First-principles data

Calculations on AgTe2Se [I4/mmm] with r2SCAN+D4 yield a volume per atom of 25.5 Å³/atom.
With PET-OMat-S (machine-learned potential), we obtain for Sn2GeSi9 [Cm] a volume per atom of 22.9 Å³/atom.
Calculations on Rb2Sn2Cl5Br [Cmmm] with LDA yield a volume per atom of 32.7 Å³/atom.
Experimentally, Rb2SnCl6 (Fm-3m) has a volume of 28.94 Å³/atom (diffraction). Calculations on vacancy-ordered double perovskite Rb2SnCl6 [Fm-3m] with r2SCAN yield a volume per atom of 29.1 Å³/atom.
With WC, we obtain for SnGeTe2 [P4/mmm] a volume per atom of 29.2 Å³/atom.
Calculations on Tl2InSbS4 [I-42m] with AM05 yield a volume per atom of 28.3 Å³/atom.
Calculations on Si2GeSn [P3m1] with SevenNet-l3i5 (machine-learned potential) yield a volume per atom of 24.7 Å³/atom.
With SevenNet-l3i5 (machine-learned potential), we obtain for Rb2Cd8AsP5 [P2/m] a volume per atom of 26.6 Å³/atom.
Calculations on HfTi2 [C2/m] with PET-OMat-S (machine-learned potential) yield a volume per atom of 19.1 Å³/atom.
With optB88-vdW, we obtain for CdZnSnO4 [Imma] a volume per atom of 13.3 Å³/atom.
In the lab, CuPd (Pm-3m) shows a volume of 13.34 Å³/atom (diffraction). With r2SCAN, we obtain for B2 CuPd [Pm-3m] a volume per atom of 13.3 Å³/atom.
Calculations on HgSbS2Cl [Pnma] with PET-OMat-S+D3(BJ) (machine-learned potential) yield a volume per atom of 23.5 Å³/atom.
With PET-OMat-S (machine-learned potential), we obtain for WNb [Cmmm] a volume per atom of 17.1 Å³/atom.
With LDA, we obtain for Fe2Co3Ni3 [Pmmm] a volume per atom of 10.2 Å³/atom.
Experimentally, YTiO3 (Pnma) has a volume of 11.47 Å³/atom (127 K, diffraction). With LDA, we obtain for perovskite YTiO3 [Pnma] a volume per atom of 10.9 Å³/atom.
Calculations on Pb3CdSeTe3 [Amm2] with PET-OMat-S (machine-learned potential) yield a volume per atom of 34.6 Å³/atom.